{"compound": "WTiC2 (tungsten titanium carbide)", "space_group": "Amm2, orthorhombic", "method": "hybrid DFT (HSE06)", "theoretical band gap [eV]": 0.0}
{"compound": "Ta2Ti4C3N3", "space_group": "P3m1, trigonal", "method": "DFT (r2SCAN)", "volume [Å³/atom]": 10}
{"compound": "YAgZrS4", "space_group": "Imma", "method": "DFT (PBEsol)", "formation energy [eV/atom]": -1.5}
{"compound": "LaYBiTe (lanthanum yttrium bismuth telluride)", "space_group": "Cm, monoclinic", "method": "r²SCAN+D3(BJ)-ATM", "volume [Å³/atom]": 33}
{"compound": "intermetallic MnIr3", "space_group": "P2/m, monoclinic", "method": "optB88-vdW", "theoretical band gap [eV]": 0.0}
{"compound": "CdGeSe2", "space_group": "P4/mmm", "method": "DFT (PBEsol)", "volume [Å³/atom]": 22}
{"compound": "AuBi3O6 (gold bismuth oxide)", "space_group": "P2/m, monoclinic", "method": "DFT (r2SCAN)", "formation energy [eV/atom]": -1.0}
{"compound": "ScAsO3", "space_group": "R3m, rhombohedral", "method": "hybrid DFT (HSE06)", "remark": "doubtful: it includes the strain energy of another functional's geometry", "formation energy [eV/atom]": -2.5}
{"compound": "RbLi2As", "space_group": "R-3m", "method": "MACE-MPA-0 (machine-learned potential)", "shear modulus (Hill average) [GPa]": 14.17, "Young's modulus (Hill average) [GPa]": 34.66, "elastic constant C11 [GPa]": 71.59, "elastic constant C12 [GPa]": 13.65, "elastic constant C13 [GPa]": 3.19, "elastic constant C33 [GPa]": 27.76}
{"compound": "VNiSi (vanadium nickel silicide)", "space_group": "Imma, orthorhombic", "method": "SCAN", "volume [Å³/atom]": 12}
{"compound": "intermetallic W2Mo4RuIr", "space_group": "Pmmm, orthorhombic", "method": "LAK", "density of states within about 0.2 eV of the Fermi level [states/eV per atom]": 0.954}
{"compound": "cristobalite-type PNO", "space_group": "I212121, orthorhombic", "system": "-1% equibiaxial strain in (010)", "method": "mTASK", "theoretical smallest direct gap [eV]": 7.687}
{"compound": "intermetallic CrCu4", "space_group": "C2/m, monoclinic", "method": "hybrid DFT (HSE06)", "density of states within about 0.4 eV of the Fermi level [states/eV per atom]": 0.421}
{"compound": "intermetallic CaZnGa6", "space_group": "P4/mmm, tetragonal", "method": "vdW-DF3-opt1", "density of states within about 0.2 eV of the Fermi level [states/eV per atom]": 0.337}
{"compound": "Zn3Al2S5Se", "space_group": "R3, rhombohedral", "system": "-1.5% equibiaxial strain in (0001)", "method": "DFT (PBEsol)", "remark": "without LO-TO splitting", "highest zone-center phonon frequency [cm-1]": 434}
{"compound": "BaS2 (barium sulfide)", "space_group": "Immm, orthorhombic", "method": "AM05", "volume [Å³/atom]": 30, "experiment": "BaS2 (C2/c): volume 29.04 Å³/atom (diffraction)"}